With r2SCAN+rVV10, we obtain for UPH (space group P-6m2) an E_f of -0.92 eV atom⁻¹.
With r2SCAN+rVV10, we obtain for Rb6AuBiTe (space group Imm2) an E_f of -0.61 eV atom⁻¹.
With HSE06 hybrid DFT, we obtain for Rb3YV2O8 (space group P-3m1) a calculated bandgap of 4.98 eV.
Calculations on Cr3S8 (space group R-3) with r2SCAN meta-GGA yield an E_f of -0.65 eV atom⁻¹.
With r2SCAN+U, we obtain for ZnNi4O8 (space group C2/m) an E_f of -0.85 eV atom⁻¹.
With r2SCAN+U, we obtain for Cs2TlNiO4 (space group Aem2) a largest local moment of 1.83 Bohr magnetons, a spontaneous magnetization of 0.00 T and a lowest energy among non-FM spin configurations, referenced to FM of -112 meV per magnetic atom.
Calculations on a (210)-oriented surface of antiperovskite Mn3CuN (space group Pm-3m) with r2SCAN meta-GGA yield a surface energy γ of 1.81 J/m^2.
With r2SCAN meta-GGA, we obtain for Li2NiSb (space group F-43m) an E_f of -0.47 eV atom⁻¹.
Calculations on LuIr3 (space group Pm-3m) with r2SCAN meta-GGA yield a density ρ of 19.65 g/cc, an E_coh of 6.97 eV atom⁻¹ and a DOS at EF of 1.11 per eV per atom.
With r2SCAN+D3, we obtain for ordered BiSeI0.5Cl0.5 (space group P21/m) a mean atomic volume of 31.4 A^3/atom.
With r2SCAN+U+rVV10, we obtain for Ba4CrO5 (space group Cmcm) a largest local moment of 2.85 Bohr magnetons, a spontaneous magnetization of 0.00 T and a lowest energy among non-FM spin configurations, referenced to FM of -136 meV per magnetic atom.
Experimentally, MgPSe3 (R-3) has a volume of 23.91 Å³/atom (diffraction). Calculations on MgPSe3 (space group R-3) with DFT (PBE) yield a mean atomic volume of 27.9 A^3/atom.
As measured, VO(OH) (Pnma) has a density of 4 g/cm³ (montroseite). With r2SCAN meta-GGA, we obtain for VO(OH) (space group Pnma) a density ρ of 3.99 g/cc, an energy relative to the most stable decomposition products of -15 meV per atom, an E_coh of 5.24 eV atom⁻¹ and a DOS at EF of 0.07 per eV per atom.
In the lab, SiO2 (P3121) shows a volume of 12.58 Å³/atom (diffraction). With r2SCAN meta-GGA, we obtain for SiO2 (space group Ima2) a mean atomic volume of 17.9 A^3/atom.
With r2SCAN meta-GGA, we obtain for LaMnC (space group P42/nnm) a density ρ of 5.93 g/cc, an energy relative to the most stable decomposition products of 54 meV per atom, an E_coh of 5.10 eV atom⁻¹ and a DOS at EF of 0.40 per eV per atom.
With a learned potential, on a structure that the potential relaxed and DFT didn't, we obtain for Cu2TaPN4 (space group I-4) a volume of the MLFF-optimized structure without DFT optimization of 11.03 A^3/atom, an E_f (MLIP energy and geometry, not DFT-relaxed) of -0.374 eV atom⁻¹ and a MLIP energy above competing phases (MLIP-relaxed structure, no DFT relaxation) of 112 meV per atom.
With DD-r2SCANH with spin-orbit coupling, we obtain for PaO2F (space group R-3m) an Eg^dir − Eg (DD-r2SCANH) of 0.17 eV.
With r2SCAN+rVV10, we obtain for CsMg4Bi3 (space group Cmcm) a mean atomic volume of 32.7 A^3/atom.
With r2SCAN meta-GGA, we obtain for Eu2CrO4 (space group I4/mmm) a largest local moment of 6.34 Bohr magnetons, a spontaneous magnetization of 0.00 T, a spin polarization ratio at the Fermi energy (absolute value) of 0.0 % and a lowest energy among non-FM spin configurations, referenced to FM of -26 meV per magnetic atom.
Calculations on NaNbN2 (space group P63/mmc) with r2SCAN+rVV10 yield a mean atomic volume of 11.9 A^3/atom.
Calculations on Na2UF6 (space group P-3) with r2SCAN+U yield an E_f of -3.62 eV atom⁻¹.
Experiment gives SnSe (Pnma) a density of 6.18 g/cm³ (orthorhombic distorted rock salt, 300 K). With optB86b-vdW, we obtain for orthorhombic SnSe (space group Pnma) a density ρ of 6.07 g/cc and an energy relative to the most stable decomposition products of -90 meV per atom.
With DFT (PBE), we obtain for Fe2NiP6 (space group Pnnm) a calculated smallest valence-to-conduction band separation at the same k-point of 0.28 eV.
Calculations on Cs2TiO3 (space group Cmcm) with HSEsol yield an E_f of -2.52 eV atom⁻¹.